| compound | space group | case | functional | remark | result | measured |
|---|---|---|---|---|---|---|
| In | I4/mmm | - | PW91 | - | average DOS within approximately ±0.2 eV of the Fermi level 0.453 states/eV per atom; average v_F 14.53 10⁵ m/s | - |
| aluminium arsenide (110) surface | - | 8.1 Å thick film | PBE0@PBE | - | calculated E_g^dir 2.985 eV | bulk AlAs (zincblende, F-43m): smallest direct gap = 3.02 eV (300 K, earlier measurement quoted from literature) |
| Na2NBr | P-6m2 | C substituting for N, 1 in 8 | r²SCAN | - | ΔE_sub -0.36 eV | - |
| InSe | P-1 | - | PBE+D2 | - | calculated E_gap 0.58 eV | InSe (R3m): band gap = 1.35 eV (at an unstated temperature, from exciton peaks in transmission) |
| TiVCo2Si2 | P21/m | (010) surface, 7.3 Å film | GGA-PBE | - | surface energy γ 2.77 J/m2 | - |
| chalcopyrite copper indium disulfide | I-42d | substitutional Ag on the Cu site, 1-in-8 replacement | PBEsol+D3 | doubtful: it includes the strain energy of another functional's geometry | ΔE_sub 0.36 eV | - |
| Si9C | R3m | neutral Si vacancy (site 6 of 9), 40-atom cell, C-rich growth conditions | r²SCAN | - | E_f 3.24 eV | - |
| CdBrI | P3m1 | sheet, 1 layer | PBE+D3(BJ) | doubtful | ionization energy 6.46 eV | - |
| collapsed tetragonal calcium iron arsenide (100) surface | - | 5.9 Å thick film | GGA-PBEsol | doubtful | WF 4.09 eV | CaFe2As2 (122-type iron arsenide, I4/mmm): work function = 2.7 eV ((001) face, photoemission spectroscopy) |
| dicopper oxide | Pn-3m | - | GGA-PBEsol | - | cell volume per atom 12.6 Å³ per atom | volume = 12.97 Å³/atom (diffraction) |
| BiAsF10 | P4/m | - | PBE+D3(BJ) | doubtful: the cell and its end members may not have kept one structure | excess enthalpy over a mechanical mixture of I4/m BiF5 and I4/m AsF5 31.62 meV per atom | - |
| AuNaTe (11-20) surface | P63/mmc | 9.4 Å thick film | PBE+D4 | - | calculated E_gap 1.93 eV | - |
| calcite calcium carbonate | R-3c | - | PBEsol+D3 | - | cell volume per atom 12.0 Å³ per atom | volume = 12.27 Å³/atom (diffraction) |
| GaS | R-3m | sheet, 3 layers | PBE+D3 | - | ionization energy 5.54 eV | GaS (P63/mmc): ionisation energy = 6.5 eV |
| Mo3Ta3N4 (110) surface | P4mm | 8.5 Å thick film | GGA-PBEsol | - | surface energy γ 2.29 J/m2 | - |
| GeBiSbTeSe3 | - | sheet | GGA-PBE | doubtful: the cell and its end members may not have kept one structure | enthalpy of mixing from the two-dimensional end members GeBiSbTe4 and GeBiSbSe4 of the same structure type 8.025 meV per atom | - |
| elemental gallium-I (010) surface | - | 15.3 Å thick film | PW91 | doubtful: it includes the strain energy of another functional's geometry | surface energy γ 0.80 J/m2 | Ga (Cmce): mean surface energy = 0.77 J/m² (293 K) |
| SnGeSiN4 | Pm | neutral Sn antisite on the Ge site (site 1 of 2), 28-atom supercell, elemental reference states | r²SCAN | - | E_f 1.52 eV | - |
| NiCoMo2 (110) surface | Pmmm | 6.5 Å thick film | GGA-PBE | - | average nearest-neighbor distance ⟨d_NN⟩ 2.565 Å; separation of the film's two opposite outermost atomic planes 4.263 Å; shortest interatomic distance 2.537 Å | - |
| W2S3Se | - | neutral Se-on-S antisite (site 2 of 3) in a sheet, 36-atom cell | HSE06@PBE | - | calculated maximum bandgap in the neighbourhood of the Fermi energy 2.431 eV; calculated E_gap (HOMO-LUMO) 2.431 eV | - |
| stishovite (silicon dioxide) | - | (100)-oriented surface, 19.0 Å thick film | r²SCAN | - | CBM depth below vacuum 3.62 eV | SiO2 (phase not stated): electron affinity = 0.9 eV |
| ordered Mg0.5Zn0.5O | P3m1 | substitutional Al on the Mg site (site 2 of 3), with 11.1% aluminum | GGA-PBEsol | - | lattice constant a 3.273 Å; c-axis lattice parameter 15.34 Å; mean dopant–neighbour distance over the 4 closest atoms 1.799 Å; ΔV_atom/V_atom 0.027 % | - |
| PtSnS2Se2 | - | 2D sheet | GGA-PBEsol | - | calculated E_gap 0.70 eV | - |
| Pb2Li6NaKO8 | P1 | - | LDA | doubtful: it includes the strain energy of another functional's geometry | formation enthalpy -1.88 eV/atom | - |